We ran DFT (LDA) on YCl$_{3}$ (space group C2/m, no. 12) and found that its formation energy from the elements is -2.49 eV atom⁻¹. In experiments on it, the formation enthalpy is -239.16 kcal/mol (298 K, solution calorimetry).
We ran rev-vdW-DF2 on AlB2-type CrB$_{2}$ and found that its C$_{33}$ is 443 GPa, its C$_{44}$ is 153 GPa and its C$_{66}$ is 236 GPa. Measurements on CrB2 (P6/mmm) find a C33 of 343.3 GPa (single crystal, 300 K, rectangular parallelepiped resonance), a C44 of 143.1 GPa (single crystal, 300 K, rectangular parallelepiped resonance) and a C66 of 233.2 GPa (single crystal, 300 K, rectangular parallelepiped resonance).
We ran DFT-r2SCAN on LaB4 (space group P4/mbm) and found that its formation energy from the elements is -0.61 eV atom⁻¹.
When NdGaO3 (space group Pnma) is calculated with r²SCAN+D4, the atomic volume is 11.5 Å³/atom. Experiment gives NdGaO3 (Pnma) a volume of 11.44 Å³/atom (diffraction).
When Nd3Ni13B2 (space group P6/mmm) is calculated with DFT-r2SCAN, the formation energy from the elements is -0.34 eV atom⁻¹.
When CeCoIn$_{5}$ (space group P4/mmm, no. 123) is calculated with revPBE, the formation energy from the elements is -0.24 eV atom⁻¹.
We ran HSEsol on Ir3Ge7-type Mo$_{3}$Sb$_{7}$ and found that its magnetic moment is 0.00 μB per atom.
When CsSnI$_{3}$ (space group Pnma, no. 62) is calculated with DFT-r2SCAN (remark: it relaxed far from the starting structure), the lattice parameter along the a axis is 8.877 Å, the lattice parameter b is 12.437 Å and the cell length c is 8.574 Å. Experimentally, it has a = 10.35, b = 4.763, c = 17.684 Å (300 K, diffraction, on the paper's own axes).
When karrooite (MgTi$_{2}$O$_{5}$) (space group Cmcm, no. 63) is calculated with BEEF-vdW, with its ensemble's spread, the formation energy from the elements is -3.02 eV atom⁻¹. Experiment gives it a formation enthalpy of -2509 kJ/mol (298 K, NIST-JANAF thermochemical tables).
When B2 TiCo (space group Pm-3m) is calculated with DFT-PBEsol, the atomic volume is 12.7 Å³/atom.
When rock-salt TiC is calculated with AM05, the bulk modulus is 269 GPa. Experiment gives it a bulk modulus of 242 GPa (cubic, polycrystal, 293 K).
We ran HSEsol on Cd$_{2}$SiO$_{4}$ (space group Fddd, no. 70) and found that its formation energy from the elements is -1.97 eV atom⁻¹.
When Sc$_{5}$Ge$_{3}$ (space group P6$_{3}$/mcm, no. 193) is calculated with DFT (LDA), the lattice parameter along the a axis is 7.795 Å and the cell length c is 5.751 Å. In the lab, it shows a = 7.94, c = 5.88 Å (hexagonal).
We ran vdW-DF2 on Cs$_{2}$CdSn$_{3}$Se$_{8}$ (space group P2$_{1}$2$_{1}$2$_{1}$, no. 19) and found that its formation energy from the elements is -0.67 eV atom⁻¹.
When Co$_{2}$MnGe (space group Fm$\bar{3}$m, no. 225) is calculated with r²SCANh, the magnetic moment is 1.28 μB per atom. When it is measured, the saturation moment per atom is 1.27 μB (low temperature compared to Tc, SQUID magnetometry).
When InSb$_{2}$Se$_{4}$Br (space group C2/m, no. 12) (lattice parameters and atomic positions from r2SCAN+rVV10) is calculated with G0W0@HSE06, the calculated E$_{gap}$ is 1.84 eV. When it is measured, the band gap is 1.35 eV (UV-vis diffuse reflectance).
We ran PET-OMat, Reuss's bound at 300 K, on a structure that the potential relaxed and DFT didn't on Ca$_{5}$(PO$_{4}$)$_{3}$F (space group P6$_{3}$/m, no. 176) and found that its bulk modulus is 73 GPa. Experiment gives it a bulk modulus of 94 GPa (apatite, powder, natural mineral, isotropic compact, extrapolated from high pressure to full density, ultrasonic wave propagation).
When rock-salt SrSe is calculated with HSEsol, the ε$_{∞}$ is 4.76. Experiment gives it an electronic permittivity of 4.9 (rock-salt).
When Heusler Ru$_{2}$HfSn (space group Fm$\bar{3}$m, no. 225) is calculated with r²SCAN+rVV10, the energy of cohesion is 6.60 eV atom⁻¹.
We ran rVV10 on Nb4AlC3 (space group P63/mmc) and found that its C$_{33}$ is 335 GPa, its C$_{44}$ is 157 GPa and its C$_{66}$ is 142 GPa.
We ran G0W0@HSE06 on Sb$_{5}$O$_{7}$I (space group P2$_{1}$/c, no. 14) (lattice parameters and atomic positions from r2SCAN+rVV10) and found that its calculated smallest direct gap is 4.52 eV. Experimentally, Sb5O7I (P21/c) has an optical gap of 3.3 eV (2MC, single crystal, 298 K, optical absorption edge).
When CuSCN (space group Pbca) is calculated with vdW-DF2, the formation energy from the elements is 0.07 eV atom⁻¹.
We ran DD-r²SCANH with spin-orbit coupling on Ag$_{3}$PO$_{4}$ (space group P$\bar{4}$3n, no. 218) (structure relaxed at the r²SCAN level) and found that its calculated E$_{gap}$ is 2.73 eV.
When calcite-type CdCO$_{3}$ is calculated with vdW-DF2, the calculated E$_{gap}$ is 2.41 eV.